- scheelite-type BaWO4 [I41/a]: HSE06 c33 81.7 GPa, c44 27.2 GPa, c66 32.3 GPa
- CdCr2Se4 spinel: PBE0 incompressibility 74 GPa; vs measured: bulk modulus = 81 GPa (powder, 300 K, synchrotron XRD in helium)